Simulation summary

- AlSiTe$_{3}$ (C2/m), (001) biaxial strain, ε = +1.5%: LDA volume 28.7 Å³ per atom
- Y$_{2}$NBi (P4/nmm), (110) biaxial strain, ε = +1%: PET-OMAD-S (machine-learned potential) volume 23.0 Å³ per atom
- Ga$_{3}$Al$_{4}$Sb$_{7}$ (I$\bar{4}$m2): HSE06 volume 29.2 Å³ per atom
- ordered Sn$_{0.1}$Ge$_{0.3}$Si$_{0.6}$ (R3m), (0001) biaxial strain, ε = +1.2%: MACE-MPA-0 (machine-learned potential) volume 23.0 Å³ per atom
- zinc telluride (P6$_{3}$mc): CHGNet 0.3.0+D3(BJ) (machine-learned potential) volume 28.3 Å³ per atom [lab value: ZnTe (F-43m): volume 28.08 Å³/atom (diffraction)]
- Rh$_{5}$Pt (P4/mmm): r2SCAN volume 14.0 Å³ per atom
- Mg4AuGa (I422): r2SCAN volume 20.0 Å³ per atom
- NaMgP (P4/nmm): SCAN+rVV10 volume 20.8 Å³ per atom
- ordered IrBiTe$_{0.25}$Se$_{0.75}$ (R3): r2SCAN volume 21.9 Å³ per atom
- Nb5Ni (Cmmm), -1% biaxial strain in the (001) plane: MACE-MPA-0 (machine-learned potential) volume 16.9 Å³ per atom [lab value: unstrained Nb5Ni (Fd-3m): volume 16.44 Å³/atom (diffraction)]
- Ga3AlB3N7 (R3m), at 12 GPa: r2SCAN volume 8.5 Å³ per atom
- NaTe (P63/mmc): PBEsol volume 31.1 Å³ per atom
- Ag$_{2}$Rh$_{5}$ (I4/mmm): r2SCAN volume 14.7 Å³ per atom
- ScNiGa$_{5}$ (P4/mmm): HSE06 volume 16.1 Å³ per atom
- FeNiPt$_{8}$ (P2/m): EAM (force field) volume 14.2 Å³ per atom
- HfNb$_{2}$Rh$_{6}$Zn$_{3}$ (Immm): HSE06 volume 14.7 Å³ per atom
- Mg$_{2}$Lu$_{3}$In (P$\bar{3}$m1): LDA volume 23.3 Å³ per atom
- CsCd4P3 (P4/mmm): r2SCAN volume 26.4 Å³ per atom
- NaTl2AlF6 (Fm-3m): HSE06 volume 14.9 Å³ per atom
- HfNb$_{5}$Pd$_{2}$ (Immm), (100) biaxial strain, ε = -2%: PBEsol volume 16.9 Å³ per atom
- 3R-tantalum(IV) selenide: HSE06+D3(BJ) volume 20.4 Å³ per atom [lab value: TaSe2 (P63/mmc): volume 21.58 Å³/atom (diffraction)]
- PtPd2 (P-3m1), +1% biaxial strain in the (0001) plane: HSE06 volume 15.0 Å³ per atom
- rhombohedral bismuth triselenide, [0001] axis strained uniaxially by -4.5%: rVV10 volume 29.3 Å³ per atom [lab value: unstrained Bi2Se3 (R-3m): volume 28.38 Å³/atom (diffraction)]
- tin(IV) oxide (Ibam), 6 GPa: LDA volume 12.4 Å³ per atom [lab value: SnO2 (P42/mnm) at ambient pressure: volume 11.91 Å³/atom (diffraction)]